How well do first-principles methods describe PbCu2(AsO4)(OH)3·2H2O (P21/c)?

### Volume
| source | value | notes |
|---|---|---|
| r2SCAN+rVV10 | 10.15 Å³/atom | calculated |
| expt. | 9.75 Å³/atom | 293 K, diffraction |